Computed values

1. K2PuCl5 in #62: r2SCAN+U average volume per atom 27.9 Å³ per atom [measured: volume 27.54 Å³/atom (diffraction)]
2. C16H39NaO6Si3 in #146: r2SCAN+SOC r2SCAN gap with SOC 4.03 eV
3. TlMnZrS3 in #63: r²SCAN 6s-projected electron count per Tl site in the occupied bands 1.9, Tl 6s-band center vs. EF (occupied states) -5.86 eV, 6p-projected electron count per Tl site in the occupied bands 0.9, 3d-projected electron count per Mn site in the occupied bands 5.5, Mn 3d-band center vs. EF (occupied states) -3.39 eV, 4d-projected electron count per Zr site in the occupied bands 2.8
4. silver tetrafluoroaurate in #140: r²SCAN bulk modulus K 52 GPa